Q: What does HSE06 give for AlInPSb (Pmm2)?
A: The theoretical smallest direct gap is 0.802 eV.

Task: estimate the PBEsol result for MoVSi4 (Cmmm).
Answer: formation energy -0.6 eV/atom

Task: estimate the PET-OMat-S (machine-learned potential) result for YbMg4Ca (P-6m2).
Answer: elastic constant C44 18.05 GPa

Task: estimate the PBEsol result for W4Ta (C2/m) (+1.2% isotropic strain within the (001) plane).
Answer: lattice constant a 13.24 Å, lattice constant b 4.539 Å, lattice constant c 2.727 Å, density 18.76 g/cm³, mean distance to the nearest neighbour 2.727 Å and shortest distance from Ta to its first shell of neighbours 2.727 Å

Q: What does HSE06@PBE give for a sheet of Hf2ZrS2Se4 (+1.5% uniaxial strain in its plane, at right angles to a shortest lattice vector)?
A: The theoretical band gap is 1.7 eV.

As measured, NiMn (P4/mmm) has a volume of 11.89 Å³/atom (diffraction).
Q: What does LDA give for NiMn (Amm2)?
A: The volume is 10 Å³/atom.

Task: estimate the r²SCAN+rVV10 result for Nb2WMoS8 (Pmm2).
Answer: volume 19 Å³/atom

Task: estimate the HSE06@PBE result for ZrGeO4 (I-4m2) (+3% biaxial strain in the (110) plane).
Answer: theoretical band gap 4.4 eV

Q: What does r2SCAN give for Al2YLaO6 (P4/mmm)?
A: The volume is 10 Å³/atom.

Task: estimate the MACE-MPA-0 (machine-learned potential) result for AlCuSb2P2 (C2) (remark: without LO-TO splitting).
Answer: highest zone-center phonon 332 cm-1

In experiments on Se (P3121), the shear modulus is 9.2 GPa (trigonal, isotropic value for single-crystal data), the Young's modulus is 24 GPa, the C11 is 18.7 GPa (hexagonal, single crystal, 300 K), the C12 is 6.6 GPa (at room temperature, on a single crystal) and the C13 is 20.2 GPa (at room temperature, on a single crystal).
Q: What does PBEsol give for t-Se (remark: doubtful: it relaxed to a cell whose proportions differ from the given one's by over 8%)?
A: The shear modulus (Hill average) is 20.44 GPa, the Young's modulus (Hill average) is 50.03 GPa, the elastic constant C11 is 38.75 GPa, the elastic constant C12 is 10.74 GPa and the elastic constant C13 is 29.90 GPa.

Task: estimate the PBE result for PbSi2C3 (Imm2) (+0.8% uniaxial strain along [010]).
Answer: longest distance from C to its first shell of neighbours 1.947 Å and mean transverse strain -0.142 %

In experiments on GeTe (R3m), the formation enthalpy is -33.4 kJ/mol (298 K).
Q: What does r2SCAN give for GeTe (P63mc) (remark: doubtful: it includes the strain energy of another functional's geometry)?
A: The formation energy is 0.1 eV/atom.

Experiment gives unstrained HfS2 (CdI2 type, P-3m1) an electronic permittivity of 6.2 (in the basal plane, 298 K, infrared reflectance). Experiment gives unstrained HfS2 (P-3m1) a refractive index of 2.49.
Q: What does PBE+D3(BJ) give for CdI2-type HfS2 (-0.8% isotropic strain within the (0001) plane)?
A: The lowest optical phonon at the zone centre (negative if imaginary) is 153.9 cm⁻¹, the mean electronic relative permittivity is 9.300 and the long-wavelength refractive index (mean over directions) is 3.050.

Task: estimate the PBE+U result for GdFeCo3C (P6/mmm).
Answer: volume 12 Å³/atom

Task: estimate the PBE result for Ir2Ag3Cu11 (P3m1) (remark: doubtful: it includes the strain energy of another functional's geometry).
Answer: formation energy 0.2 eV/atom

Task: estimate the LDA result for SnGe9 (R3m) (remark: doubtful).
Answer: density of states within about 0.2 eV of the Fermi level 0.045 states/eV per atom

Q: What does LDA give for NiCu2 (Immm)?
A: The volume is 11 Å³/atom.

Q: What does PBE give for Nb7HfC2N6 (Pmm2) (pressure: 10 GPa)?
A: The lattice constant a is 4.381 Å, the lattice constant b is 4.386 Å, the lattice constant c is 8.910 Å, the density is 9.088 g/cm³, the mean distance to the nearest neighbour is 2.191 Å and the shortest distance from Hf to its first shell of neighbours is 2.192 Å.

When unstrained InP (zincblende, F-43m) is measured, the electron mass is 0.077 m_e (300 K).
Q: What does r2SCAN give for zinc blende InP (F-43m) (+2.4% biaxial strain in (001), no Poisson relaxation)?
A: The electron effective mass is 0.06 m_e.

Q: What does r2SCAN give for Cd4S3Te (P3m1)?
A: The theoretical band gap is 0.3 eV.

Experiment gives Co4YSi (hexagonal CaCu5-type, P6/mmm) an ordered moment of 0.56 μB (for Co, 5 K, powder neutron diffraction).
Q: What does r2SCAN give for Co4YSi (P-6m2)?
A: The density of states within about 0.2 eV of the Fermi level is 0.723 states/eV per atom, the spin polarisation near the Fermi level is -41.88 % and the largest spin moment on one atom is 1.841 μB.

Task: estimate the PBEsol result for AgBSn (P63/mmc).
Answer: density 7.489 g/cm³, mean distance to the nearest neighbour 2.491 Å, lattice constant a 3.855 Å, lattice constant c 8.181 Å and mean distance from the Sn site to its 3 nearest neighbours 2.226 Å

Q: What does PET-OMat-S (machine-learned potential) give for Ag3Pd (I4/mmm) (under uniaxial strain of +1.5% in the [001] direction)?
A: The lowest optical phonon at the zone centre (negative if imaginary) is 111.1 cm⁻¹.

Q: What does PBE give for a 2D sheet of MoVS4?
A: The theoretical band gap is 0.0 eV.

Q: What does PBE give for Ba3TaTi2O9 (P4/mmm) (+2% uniaxial strain along [110], other dimensions held) (remark: doubtful)?
A: The largest spin moment on one atom is 0.273 μB.

Task: estimate the PBE result for Zn3CdS2Se2 (P3m1) (remark: doubtful).
Answer: mean electronic relative permittivity 6.838

Experimentally, CuSe (P63/mmc) has a density of 5.99 g/cm³ (298 K).
Task: estimate the PBEsol result for CuSe (P42/mmc).
Answer: density 5.766 g/cm³, mean distance to the nearest neighbour 2.392 Å, lattice constant a 3.630 Å, lattice constant c 6.229 Å and mean distance from the Se site to its 4 nearest neighbours 2.392 Å

When unstrained CdS (sphalerite, F-43m) is measured, the band gap is 2.42 eV (298 K).
Task: estimate the HSE06 result for zinc blende CdS (under uniaxial strain of +1.5% in the [111] direction).
Answer: theoretical band gap 1.8 eV

Q: What does WC give for AlIn5P6 (P-4m2)?
A: The hole mass (harmonic mean over directions) is 0.146 m_e.

Q: What does PET-OMAD-S+D3(BJ) (machine-learned potential) give for InNaCs2Cl6 (Fm-3m) (+1.6% biaxial strain in (001), no Poisson relaxation)?
A: The energy relative to the unstrained cell is 2.632 meV/atom and the mean in-plane stress, positive in tension is 0.909 GPa.

Q: What does r2SCAN give for NbZr3N4 (I4/mmm)?
A: The density of states within about 0.4 eV of the Fermi level is 0.393 states/eV per atom and the energy relative to the P4/mmm order is 1.108 meV/atom.